DFT results

Within vdW-DF2, YSc2InN4 in P4mm (+0.75% biaxial strain in the (001) plane) is found to have a calculated min. direct gap of 0.501 eV. Within CAM-B3LYP, Be2Br3I in Cm (on the lattice of Be2Cl3I) is found to have a calculated min. direct gap of 8.862 eV. Within HSE06, Ga4BAs5 in R3m (+1% strain along the [11-20] axis, no transverse cell relaxation) is found to have a calculated min. direct gap of 0.571 eV, an E_strained − E_unstrained of 0.980 meV atom⁻¹ and a stress along the uniaxial loading direction (positive for tension) of 1.478 GPa. MnRe3Ga4Si4 in I4mm (+3% strain along the [110] axis, no transverse cell relaxation) was studied in mBJ, where its calculated min. direct gap equals 0.674 eV. Within LC-ωPBE, wurtzite cadmium sulfide (-1% [0001] uniaxial strain) is found to have a calculated min. direct gap of 7.087 eV. Experimentally, unstrained CdS (P63mc) has a band gap of 2.5 eV. CdZnPbO4 in Imma was studied in GW (G0W0 from r²SCAN), where its calculated min. direct gap equals 0.611 eV. TlGaSSe in C2/m (+3% [100] uniaxial strain) was studied in LDA, where its calculated min. direct gap equals 0.634 eV. ordered CdSe0.8Te0.2 in R3m was studied in HISS, where its calculated min. direct gap equals 1.168 eV. Measurements on CdSe0.8Te0.2 (alloy, P63mc) find a band gap of 1.56 eV (film, optical absorption). Within HSE06, Sr2BiSbO6 in R-3 is found to have a calculated min. direct gap of 4.095 eV. In3GaTe2SeS in Cm ([001], [010] shear strain component = +4.5%) was studied in TASK, where its calculated min. direct gap equals 1.474 eV. BiO2 in C2/c (+3% uniaxial strain along [001], other dimensions held) was studied in r²SCAN, where its calculated min. direct gap equals 1.623 eV. As measured, unstrained BiO2 (monoclinic, C2/c) has an optical gap of 2.0 eV (powder, UV-Vis diffuse reflectance). La4S2TeSeH4 in C2/m ((001) in-plane biaxial strain of +1.6%) was studied in TPSSh, where its calculated min. direct gap equals 2.712 eV. Sr3SSe2 in P-3m1 was studied in M05, where its calculated min. direct gap equals 4.912 eV. Cd3Zn2Se2Te3 in Imm2 (-1% biaxial strain in the (010) plane) was studied in HSE06, where its calculated min. direct gap equals 1.431 eV, its E_strained − E_unstrained equals 1.499 meV atom⁻¹ and its mean in-plane normal stress in the tension-positive convention equals -0.801 GPa. beta-gallium(III) selenide was studied in DD-RSH-CAM, where its calculated min. direct gap equals 2.426 eV. As measured, Ga2Se3 (Cc) has a band gap of 1.98 eV (β, 300 K, electrical). Within HSE06, CaZrN2 in R-3m (biaxially strained by +1% in the (0001) plane, cell otherwise fixed) is found to have a calculated min. direct gap of 2.191 eV. Within r²SCAN, Ba4Li3AgAs4 in Imm2 is found to have a calculated min. direct gap of 1.217 eV. Within HSE06, Mg3Y2O6 in R3m is found to have a calculated min. direct gap of 3.697 eV. zirconium diselenide in R-3m was studied in GW (G0W0 from HSE06), where its calculated min. direct gap equals 2.196 eV. In the lab, ZrSe2 (P-3m1) shows a smallest direct gap of 1.61 eV. ZrAuGa in F-43m was studied in HSE06, where its calculated min. direct gap equals 1.027 eV. triclinic CaGe2O5 ((100) in-plane biaxial strain of +1%) was studied in HISS, where its calculated min. direct gap equals 5.798 eV, its E_strained − E_unstrained equals 2.263 meV atom⁻¹ and its mean in-plane normal stress in the tension-positive convention equals 3.185 GPa. Within evGW0@r²SCAN, wurtzite zinc telluride ([0001], [1-100] shear strain component = +2.25%) is found to have a calculated min. direct gap of 2.579 eV. Experiment gives ZnTe (P63mc) a band gap of 2.3 eV (nanostructure, micro-photoluminescence of single nanowires at room temperature). Ga5Al2SbAs6 in R3m (+3% uniaxial strain along [11-20], other dimensions held) was studied in HISS+SOC, where its calculated min. direct gap equals 0.580 eV, its E_strained − E_unstrained equals 9.550 meV atom⁻¹ and its stress along the uniaxial loading direction (positive for tension) equals 4.254 GPa. Al5P2As2Sb in Imm2 (2 GPa) was studied in revTPSS, where its calculated min. direct gap equals 0.991 eV.